Simulation summary

formula; symmetry; theory; result; experimental value
CeOs3IrB4; P2; DFT (PBE); "maximum local moment m_max 0.32 Bohr magnetons; saturation magnetisation μ_0M_s 0.02 T; absolute DOS spin polarization at EF 40 %; lowest energy among non-FM spin configurations, referenced to FM 0.0 meV per magnetic atom"; -
KMnBi; P4/nmm; r²SCAN+rVV10; net magnetic moment μ 0.00 μB/atom; -
Cs2Sn2O3; I213; r²SCAN+rVV10; "ρ 5.18 g/cm^3; energy relative to competing phases -47 meV atom⁻¹; cohesion energy 4.06 eV/atom"; Cs2Sn2O3 (orthorhombic, Pnma): density = 4.84 g/cm³
Mn3TiTe4; P-3m1; r2SCAN meta-GGA; calculated minimum vertical gap between the valence and conduction bands 0.48 eV; -
Heusler Ni2MnSb; Fm-3m; DFT (PBEsol); formation energy from the elements -0.08 eV/atom; -
Cu2IrO3; C2/m; r2SCAN meta-GGA; "ρ 8.64 g/cm^3; energy relative to competing phases 113 meV atom⁻¹; cohesion energy 4.54 eV/atom; DOS at the Fermi level 0.31 per eV per atom"; -
H1 Ni1 Rh1; P3m1; r2SCAN meta-GGA; mean atomic volume 9.0 Å^3/atom; -
Fe23 Hf9 Zr4; Amm2; r2SCAN meta-GGA; net magnetic moment μ 1.16 μB/atom; -
Ag1 Al1 Mg1; Cmcm; r2SCAN meta-GGA; bulk elastic modulus 82 GPa; -
Br1 In1 Te1; P21/c; an optimally tuned hybrid (PBE-based); "optimally tuned αSR 28.6 %; mean-square spread of the Wannier orbital chosen for optimal tuning 6.20 Å²"; -
hexagonal WC; P-6m2; r²SCAN+rVV10; "ρ 15.69 g/cm^3; energy relative to competing phases -190 meV atom⁻¹; cohesion energy 8.26 eV/atom; DOS at the Fermi level 0.14 per eV per atom"; density = 15.63 g/cm³ (given as specific gravity), cohesive energy = 8.31 eV per atom (hexagonal, atomization energy from thermochemical data at 298 K)
B1 Br10 K3 Zr1; R3c; HSE06 hybrid DFT; calculated energy gap 4.14 eV; -
KNa2As; Fm-3m; r2SCAN meta-GGA; "ρ 2.70 g/cm^3; cohesion energy 1.98 eV/atom"; -
F11 Mn3 Rb4; Cmmm; r²SCAN+U; calculated minimum vertical gap between the valence and conduction bands 0.99 eV; -
TiNiSi-type LaPtSn; Pnma; DFT (PBE); net magnetic moment μ 0.00 μB/atom; -
Cu1 K1 S3 Ti1; Cmcm; DFT (PBE); "ρ 3.32 g/cm^3; energy relative to competing phases 21 meV atom⁻¹; cohesion energy 4.25 eV/atom; DOS at the Fermi level 0.10 per eV per atom"; -
Ba1 La1 O6 Ti2; Fm-3m; r²SCAN+U; "maximum local moment m_max 0.34 Bohr magnetons; saturation magnetisation μ_0M_s 0.09 T; absolute DOS spin polarization at EF 89 %; lowest energy among non-FM spin configurations, referenced to FM 15.3 meV per magnetic atom"; -
Li1 P1 Zn1; P63mc; r²SCAN+rVV10; mean atomic volume 14.8 Å^3/atom; Li1 P1 Zn1 (F-43m): volume = 16.08 Å³/atom (diffraction)
Cu1 S3 Sr1 Yb1; Cmcm; r2SCAN meta-GGA; "ρ 5.42 g/cm^3; energy relative to competing phases -33 meV atom⁻¹; cohesion energy 4.58 eV/atom"; -
pyrargyrite Ag3SbS3; -; DFT (PBEsol); net magnetic moment μ 0.00 μB/atom; -
Au4 Ca1 Ga4 U1; P4mm; DFT (PBE); "ρ 10.83 g/cm^3; energy relative to competing phases 36 meV atom⁻¹; cohesion energy 3.48 eV/atom; DOS at the Fermi level 0.75 per eV per atom"; -
Co1 Li1 O4 V1; Imma; r²SCAN+U; calculated energy gap 2.38 eV; -
MnTh2N3; Immm; r2SCAN meta-GGA; mean atomic volume 14.4 Å^3/atom; -
L12 TaCo3; -; DFT (PBE); mean atomic volume 12.0 Å^3/atom; volume = 12.36 Å³/atom (diffraction)